According to MACE-MPA-0+D3(BJ) (machine-learned potential), Li2TeBr6 in P-31m has a ΔEf of -1.21 eV/atom. At the PET-MAD-S 1.6+D3(BJ) (machine-learned potential) level, InSbCl6 in P312 shows a ΔEf of -1.22 eV/atom. At the HSE06 level, Zr3Ta3SiAs2 in P-62m (remark: doubtful: it includes the strain energy of another functional's geometry) shows a ΔEf of -0.82 eV/atom. According to r²SCAN, elpasolite K2LiAlH6 has a ΔEf of -0.36 eV/atom. According to r²SCAN, MgSn2O3 in Pmm2 has a ΔEf of -1.61 eV/atom. According to r²SCAN, PbGe4SiN8 in R3m (remark: doubtful: two programs disagree under PBEsol) has a ΔEf of 0.13 eV/atom. At the GGA-PBEsol level, Sr3Ca3Pt3Ag2Au in C2 shows a ΔEf of -0.61 eV/atom. At the r²SCAN level, NiCuAl2 in I-4m2 shows a ΔEf of -0.39 eV/atom. According to r2SCAN+D3(BJ)-ATM, LaTiTaO6 in P-31c has a ΔEf of -3.47 eV/atom. At the r²SCAN level, Pt3S2Se4 in Cm (remark: doubtful: it includes the strain energy of another functional's geometry) shows a ΔEf of -0.45 eV/atom. At the r²SCAN level, SrRhGeSi2 in I4mm shows a ΔEf of -0.62 eV/atom. According to vdW-DF-cx, Sr2CuZnO4 in P4/mmm (remark: doubtful: it includes the strain energy of another functional's geometry) has a ΔEf of -2.07 eV/atom. At the r²SCAN level, Cu3CdZn2Te6 in P3m1 shows a ΔEf of -0.26 eV/atom. According to PBEsol+D3, Ca2Bi2AlBO8 in Cm has a ΔEf of -2.42 eV/atom. At the r²SCAN level, CaMg6Y in P4/mmm shows a ΔEf of -0.05 eV/atom. According to r²SCAN, Lu2S2O6ClF in Pm has a ΔEf of -2.48 eV/atom. According to LAK, Au2SiS3 in Cmc21 (remark: doubtful: it includes the strain energy of another functional's geometry) has a ΔEf of -0.48 eV/atom. At the RPA@r2SCAN level, rock-salt RbI in Fm-3m shows a ΔEf of -1.87 eV/atom. Experimentally, it has a formation enthalpy of -330 kJ/mol (298 K, thermochemical table). At the MACE-MPA-0 (machine-learned potential) level, Zr3TiN4O2 in Amm2 shows a ΔEf of -2.05 eV/atom. At the HSE06 level, Ca2YAuO6 in Fm-3m (remark: doubtful: it includes the strain energy of another functional's geometry) shows a ΔEf of -1.95 eV/atom. According to GGA-PBEsol, NbGaBr6 in R-3 has a ΔEf of -0.92 eV/atom. According to LDA, YLu2F3Br6 in C2/m (remark: doubtful: it includes the strain energy of another functional's geometry) has a ΔEf of -2.85 eV/atom. At the mBEEF level, Zr2PtPdGe2 in P-6m2 shows a ΔEf of -0.94 eV/atom. At the HSE06 level, MgZnSi in F-43m shows a ΔEf of 0.05 eV/atom.